Simulation summary

Cs2AgGaF6 [R-3m]; DFT (r2SCAN); average volume per atom: 18.0 Å3/atom
monoclinic potassium hexabromoplatinate [P21/c]; DFT-PBE; average volume per atom: 33.2 Å3/atom; vs experiment: K2PtBr6 (Fm-3m): volume 30.80 Å³/atom (diffraction)
zinc-blende GaSb [F-43m]; DFT-PBE; average volume per atom: 30.0 Å3/atom
hexagonal Li1 P1 Sr1 [P-6m2]; r²SCAN+rVV10; average volume per atom: 22.3 Å3/atom
monoclinic dicalcium magnesium disilicate [C2/c]; hybrid DFT (HSE06); average volume per atom: 13.1 Å3/atom; vs experiment: Ca2MgSi2O7 (P-421m): volume 12.81 Å³/atom (diffraction)
cubic Cs1 F6 Mn2 [Fd-3m]; DFT-PBE; average volume per atom: 17.1 Å3/atom
matlockite-type barium fluorobromide; PBE0; average volume per atom: 25.6 Å3/atom; vs experiment: volume 25.20 Å³/atom (diffraction)
monoclinic Cu1 F6 Mn2 [Cc]; r²SCAN+U; average volume per atom: 11.7 Å3/atom
TlAgTe2 [I-42d]; r²SCAN+rVV10; average volume per atom: 34.5 Å3/atom; vs experiment: TlAgTe2 (I-4m2): volume 29.23 Å³/atom (diffraction)
tetragonal Bi1 La4 Si2 [I4/mmm]; DFT (r2SCAN); average volume per atom: 35.5 Å3/atom
half-Heusler TaFeSb [F-43m]; r²SCAN+rVV10; average volume per atom: 17.1 Å3/atom
TlTe [I4/mcm]; r²SCAN+rVV10; average volume per atom: 32.9 Å3/atom; vs experiment: TlTe (P42/nmc): volume 31.97 Å³/atom (diffraction)
tetragonal Cl4 F2 Rb3 Ti1 [I4/mmm]; r²SCAN+rVV10; average volume per atom: 27.3 Å3/atom
orthorhombic Cs1 Pd6 S3 [Cmmm]; DFT (r2SCAN); average volume per atom: 21.8 Å3/atom
hexagonal Fe3 Mn1 Sc2 [P63/mmc]; DFT (r2SCAN); average volume per atom: 14.9 Å3/atom
orthorhombic Ni1 Sc3 Si3 [Imm2]; DFT-PBE; average volume per atom: 17.5 Å3/atom
monoclinic Ac1 La3 N2 Te3 [Cm]; r²SCANh; average volume per atom: 29.9 Å3/atom
LiCu3O2 [Ibam]; DFT (r2SCAN); average volume per atom: 10.9 Å3/atom
Ag3BiI6 [C2]; r²SCAN+rVV10; average volume per atom: 35.6 Å3/atom
tetragonal C1 N1 Ti1 V1 [P4/mmm]; DFT (r2SCAN); average volume per atom: 9.3 Å3/atom
rhombohedral Mg1 O3 V1 [R-3]; r²SCAN+rVV10; average volume per atom: 9.9 Å3/atom; vs experiment: Mg1 O3 V1 (Cmmm): volume 13.88 Å³/atom (diffraction)
monoclinic As1 Cu2 Mg2 P1 [P21/m]; DFT (r2SCAN); average volume per atom: 15.4 Å3/atom
monoclinic Cs4 Mo1 O6 [C2]; r²SCAN+rVV10; average volume per atom: 25.3 Å3/atom
tetragonal ordered Na1.5Li0.5O [P42/mnm]; DFT (r2SCAN); average volume per atom: 14.3 Å3/atom